Calculated properties

rVV10 run on Nb3VTe8 [P-6m2] finished: bulk modulus = 38 GPa
PET-OMAD-S (machine-learned potential) run on Pd4AuIn [C2/m], +0.8% biaxial strain in the (001) plane finished: total energy per atom referenced to zero strain = 1.149 meV/atom, average in-plane stress (tensile positive) = 1.456 GPa
PBEsol+DMFT run on V6ZrHfN8 [Fmmm, #69] finished: maximum long-time d-shell magnetic moment in the paramagnetic phase = 0.768 μ_B, max. d-shell μ_inst = 1.897 μ_B, quasiparticle mass enhancement = 1.880
hybrid DFT (HSE06) run on Mo2Na2O7 [P-1, #2] finished: lowest ω_opt(Γ) (< 0 if imaginary) = 40.42 cm-1
AM05 run on Au2Ti [I4/mmm, #139], under biaxial strain of +1.5% in the (110) plane (remark: doubtful: the smearing may have much effect on the result) finished: D(E) averaged from about 0.2 eV below to about 0.2 eV above E_F = 0.710 states/eV per atom, spin polarization near E_F = 22.07 %, largest on-site spin moment = 0.219 μ_B
hybrid DFT (HSE06) run on fct PtCo, uniaxial strain ∥ [001]: +1% finished: magnetic moment = 1.25 μB/atom; vs measured: unstrained PtCo (P4/mmm): net moment = 1.2 μB/atom
PET-MAD-S 1.6 (machine-learned potential) run on InRuNbSc [P4mm, #99] finished: lowest ω_opt(Γ) (< 0 if imaginary) = 87.88 cm-1
BEEF-vdW run on Pb4Ti5 [I4/mmm, #139] finished: D(E) averaged from about 0.2 eV below to about 0.2 eV above E_F = 0.929 states/eV per atom, spin polarization near E_F = -9.11 %, largest on-site spin moment = 0.433 μ_B
DFT (PBEsol) run on Cs4Ge2Cl4IBr3 [Amm2, #38] (remark: doubtful) finished: absorption index k at 193 nm = 0.818
HSE06+D3 run on ordered GaSe0.5S0.5 [Cm, #8], uniaxial strain ∥ [100]: -1% finished: a-axis lattice constant = 9.840 angstrom, length of lattice vector b = 3.696 angstrom, length of lattice vector c = 5.677 angstrom, ρ = 4.179 g/cm^3, avg. NN distance r_NN = 2.380 angstrom, shortest S–X distance (X in the first shell) = 2.351 angstrom
DFT (r2SCAN) run on CrBaLi2O4 [I-42m, #121], udud magnetic order finished: magnetic moment = 0.00 μB/atom
DFT (PBEsol) run on Al3Rh [P6_3/mmc, #194] finished: atomic volume = 15.2 Å3/atom